[r2SCAN] La2NiTiO6 in P21/c, (010) surface, 8.3 Å film: electron affinity = 3.51 eV
[r2SCAN+SOC] Sc4Au3In in R-3m, rhombohedral, neutral gold vacancy (14-fold site), 32-atom host supercell: density of states within about 0.4 eV of the Fermi level = 0.712 states/eV per atom
[BEEF-vdW] K2CuNbSe4 in Fddd, (010) surface, 16.7 Å film: theoretical smallest direct gap = 1.319 eV
[PBEsol] NaLi2Ba3SbBi2 in Amm2, orthorhombic: electron effective mass = 0.27 m_e
[PBEsol] W2SnS4Se2, two-dimensional structure (remark: doubtful): ionization potential = 5.43 eV
[LDA] MgTiFe4 in F-43m, cubic, zinc-for-magnesium substitution, 1/4 substitution (remark: doubtful): density of states within about 0.4 eV of the Fermi level = 0.967 states/eV per atom, spin polarisation near the Fermi level = -0.75 %, net spin moment of the cell = 21.9 μB, largest spin moment on one atom = 1.622 μB
[SevenNet-l3i5 (machine-learned potential)] Zn4RuO6 in R-3c: shear modulus (Hill average) = 36.40 GPa, Young's modulus (Hill average) = 98.93 GPa, elastic constant C11 = 186.9 GPa, elastic constant C12 = 93.67 GPa, elastic constant C13 = 79.43 GPa, elastic constant C33 = 174.6 GPa
[r2SCAN] Sr3SeTe2(100) in Immm, orthorhombic, film thickness 9.1 Å: electron affinity = 2.17 eV
[HSE03] Ni3Te2Se4(010) in C2/m, monoclinic, film thickness 5.5 Å (remark: doubtful: it includes the strain energy of another functional's geometry): surface energy = 0.51 J/m2
[PBEsol] In2Te3(0001) in R-3c, rhombohedral, film thickness 6.7 Å: surface energy = 0.15 J/m2
[SevenNet-l3i5 (machine-learned potential)] YbBr2 in Pnnm (remark: doubtful): volume = 33.7 Å³/atom [measured: volume 33.46 Å³/atom (diffraction)]
[HISS] VOF in P41212, tetragonal: magnetic moment = 0.67 μB/atom
[HSE06+D3(BJ)] V2S in P4/nmm, tetragonal: density of states within about 0.2 eV of the Fermi level = 0.506 states/eV per atom
[BEEF-vdW] Y2CoNi3Ga4 in P-4m2: density of states within about 0.4 eV of the Fermi level = 0.703 states/eV per atom
[EV93] ZrTaN3 in Pnma, (100) surface, 11.4 Å film: electron affinity = 4.41 eV
[MACE-MPA-0 (machine-learned potential)] Ti2Ni3Cu3 in R32, rhombohedral: elastic constant C44 = 63.48 GPa, Poisson's ratio (Hill average) = 0.369, longitudinal speed of sound in a polycrystal = 5.388 km/s, transverse speed of sound in a polycrystal = 2.453 km/s, elastic Debye temperature = 353.7 K
[HSE06] La4CSe3 in P2/c, (110) surface, 10.7 Å film: theoretical band gap = 0.00 eV
[PBEsol] Hf4MoWSi4 in P4/m, tetragonal: density of states within about 0.4 eV of the Fermi level = 0.350 states/eV per atom, shear modulus (Hill average) = 123.4 GPa, Young's modulus (Hill average) = 303.7 GPa, highest zone-centre vibration of the computed cell = 465.6 cm⁻¹, energy of mixing from Hf2WSi2 and Hf2MoSi2 in the P4/mbm structure = -0.213 meV/atom, Poisson's ratio (Hill average) = 0.231
[r2SCAN+SOC] Ba3Nb4O12 in Im-3m, cubic, neutral hydrogen interstitial, 38-atom host supercell (remark: doubtful: the k-mesh, or the interpolation on it, may be too coarse): density of states within about 0.4 eV of the Fermi level = 0.206 states/eV per atom
[HSE06] AgInZrTe3 in P-1, triclinic, arsenic-for-tellurium substitution (3-fold site), 1/18 substitution (remark: doubtful: it includes the strain energy of another functional's geometry): substitution energy = 0.75 eV
[r2SCAN+rVV10] Ga8N3P3Sb2 in Cm, Fe substituting for Ga (site 3 of 8), 12.5% Fe: density of states within about 0.4 eV of the Fermi level = 0.116 states/eV per atom, spin polarisation near the Fermi level = -28.91 %, net spin moment of the cell = 3.776 μB, largest spin moment on one atom = 3.180 μB
[r2SCAN] Sc3CoIn3Ge2 in P31m, trigonal, lead-for-germanium substitution, 1/6 substitution: lattice constant a = 7.104 Å, lattice constant c = 4.050 Å, mean distance from the doped site to its 9 nearest neighbours = 2.982 Å, change in volume per atom = 2.457 %
[PBEsol] SrTa2O6(11-20) in P-31m, trigonal, film thickness 10.6 Å: ionization potential = 7.68 eV
[vdW-DF-C09] Sc3Si5 in P31m, trigonal, neutral hydrogen interstitial, in the scandium-rich limit, using a cell of 24 atoms (remark: doubtful: it includes the strain energy of another functional's geometry): formation energy = 0.06 eV
[HSE06] Sc3In2Se6(010) in C2/m, monoclinic, film thickness 5.8 Å: density of states within about 0.2 eV of the Fermi level = 0.671 states/eV per atom
[LDA] CsRbCd2P2 in P-3m1: volume = 29.2 Å³/atom
[PBEsol] Mg14GaSn in P-6m2, hexagonal, neutral gallium on the magnesium site (next to 12 Mg), 32-atom supercell, referenced to the pure elements: formation energy = -0.38 eV
[PBEsol] Ir2ZnGa in Fm-3m, cubic, neutral iridium vacancy, 32-atom host supercell: density of states within about 0.4 eV of the Fermi level = 0.345 states/eV per atom
[PBEsol+DMFT] Rb2PdCl3I in Amm2, orthorhombic: largest lasting moment of a d shell in the paramagnet = 0.012 μB, largest instantaneous moment of a d shell = 0.801 μB
[PBEsol] Mg4TiSiO8 in C2/m, monoclinic, bismuth-for-silicon substitution, 1/4 substitution: net spin moment of the cell = 1 μB, largest spin moment on one atom = 0.188 μB
[HISS+SOC] BaRh2B2(101) in I4/mmm, tetragonal, film thickness 11.0 Å: density of states within about 0.2 eV of the Fermi level = 0.343 states/eV per atom
[r2SCAN+D3(BJ)] Sn3Ge2S2Se8 in Cm, monoclinic, two-dimensional structure, 2 layers thick: cleavage energy = 0.34 J/m2